1. monoclinic Zn2InAl2GaO8 (Cm, no. 8): DFT-PBE conduction-band effective mass 0.25 m0
2. Mg3P2 (P-3m1), (11-20) surface, 12.4 Å film: PBE+D3 (remark: doubtful: it includes the strain energy of another functional's geometry) surface formation energy 1.12 J m⁻²
3. monoclinic Tl3AsSe2S (Cm, no. 8): RPBE conduction-band effective mass 0.32 m0
4. monoclinic FeTi2S4 (C2/m, no. 12), (001) surface, 15.2 Å film: DFT-PBEsol near-Fermi-level density of states (DOS, window half-width ≈ 0.2 eV) 0.501 states/eV per atom
5. orthorhombic CoCuAl2 (Cmme, no. 67), (110) surface, 8.5 Å film: DFT (LDA) near-Fermi-level density of states (DOS, window half-width ≈ 0.2 eV) 0.516 states/eV per atom
6. monoclinic In3Ga2P3SbAs (Pm, no. 6): DFT-PBEsol (remark: doubtful: it includes the strain energy of another functional's geometry) E_form -0.17 eV per atom
7. orthorhombic InAl2Sb3 (Imm2, no. 44), (100) surface, 8.9 Å film: PET-OMat-S (machine-learned potential) surface formation energy 0.46 J m⁻²
8. InGaN2 (Cm), neutral Ga vacancy (site 2 of 3), 36-atom cell, from the pure elements: PET-OMat-S+D3(BJ) (machine-learned potential) defect formation enthalpy ΔH_f 7.30 eV
9. rhombohedral scandium orthoaluminate (R32, no. 155), Mg-for-Al substitution (Mg_Al), 25% Mg: DFT-r2SCAN net spin magnetization integrated over the cell 1 μB, largest local spin magnetic moment μ_spin 0.101 μB
10. monoclinic AlGaO3 (C2/m, no. 12): HSE06@PBE calculated VBM–CBM gap 5.06 eV; vs measured: AlGaO3 (alloy, R-3c): band gap = 6.45 eV (film, XPS energy-loss onset)
11. Na2H6SeSO10 (P1): DFT (LDA) calculated widest DOS gap near the Fermi level E_F 3.992 eV, calculated energy gap between occupied and unoccupied states 3.992 eV
12. monoclinic In2AlPAs2 (Cm, no. 8): DFT-PBE m_h* (harmonic average over directions) 0.094 m0, isotropic shear modulus μ (Hill approximation) 31.72 GPa, polycrystalline Young's modulus (Hill) 80.53 GPa
13. ZnHgTe2 (R3m), (11-20) surface, 9.1 Å film: DFT-PBE electron affinity (EA) 4.10 eV
14. Ge3Si (P63mc), Al substituting for Ge (next to 1 Ge and 3 Si), under -1.6% of biaxial strain in the (0001) plane, 1 in 24: PET-OMat-S (machine-learned potential) substitution energy E_sub 0.42 eV
15. cubic LiMg2Pt (Fm-3m, no. 225), (110) surface, 4.5 Å film: DFT-PBEsol avg. NN distance r_NN 2.651 Å, slab thickness between the outermost nuclei 2.476 Å, minimum interatomic distance 2.602 Å
16. trigonal Cd2SeTe (P3m1, no. 156): PET-MAD-S 1.6 (machine-learned potential) average volume per atom 32.0 Å³ per atom
17. rhombohedral Sc2InGaO6 (R3, no. 146): DFT-PBE E_form -2.55 eV per atom
18. monoclinic In6Al2N7As (Cm, no. 8), Mg-for-In substitution (Mg_In) (site 5 of 6), 1 in 12: DFT-PBE substitution energy E_sub -1.52 eV
19. orthorhombic WMoO6 (Cmcm, no. 63), Ta-for-W substitution (Ta_W), 1 in 4: rSCAN calculated widest DOS gap near the Fermi level E_F 0.845 eV, calculated energy gap between occupied and unoccupied states 0.000 eV
20. Cu3Au-type MnNi3, neutral C in an interstitial position (C_i), 32-atom cell: DFT-PBE (remark: doubtful) near-Fermi-level density of states (DOS, window half-width ≈ 0.4 eV) 0.872 states/eV per atom, spin polarization near E_F 7.70 %
21. monoclinic Re2SiGe (P21, no. 4), (001) surface, 9.7 Å film: PBEsol+SOC near-Fermi-level density of states (DOS, window half-width ≈ 0.2 eV) 0.690 states/eV per atom
22. orthorhombic Ga3PSb2 (Imm2, no. 44), (100) surface, 4.2 Å film: DFT-PBEsol electron affinity (EA) 3.85 eV
23. Sb2Se2Te (R3m): r²SCAN+D3(BJ) calculated direct band gap 0.328 eV
24. hexagonal LiMg2 (P63/mmc, no. 194), (0001) surface, 7.6 Å film: PBE+D3(BJ) surface formation energy 0.90 J m⁻²
25. WPb2 (P6222), (0001) surface, 5.1 Å film: optB86b-vdW work function 4.14 eV
26. L12 TaCo3, (111) surface, 10.4 Å film: PET-OMat-S (machine-learned potential) surface formation energy 2.41 J m⁻²
27. triclinic NaLiCr2O4 (P-1, no. 2), Pb-for-Cr substitution (Pb_Cr), 1 in 8: DFT-PBE net spin magnetization integrated over the cell 2 μB, largest local spin magnetic moment μ_spin 2.377 μB
28. monoclinic SiGe2N4 (P21/m, no. 11), (010) surface, 4.5 Å film: optB88-vdW (remark: doubtful: it includes the strain energy of another functional's geometry) surface formation energy 2.50 J m⁻²
29. germanium(II) telluride, slab model of the (11-20) surface, about 13 Å thick: DFT (LDA) VBM depth below vacuum 5.06 eV
30. tetragonal HfZr2N3 (I4/mmm, no. 139), (110) surface, 6.8 Å film: DFT-PBE work function 1.93 eV
31. monoclinic Mo2S3Se (P21/m, no. 11), isolated sheet, 1 layer: HSE06@PBE calculated direct band gap 2.279 eV
32. rhombohedral thallium bismuth disulfide (R-3m, no. 166), under +1.5% of biaxial strain in the (0001) plane: HSE06@PBE calculated widest DOS gap near the Fermi level E_F 0.994 eV, calculated energy gap between occupied and unoccupied states 0.994 eV; vs measured: unstrained TlBiS2 (R-3m): band gap = 0.4 eV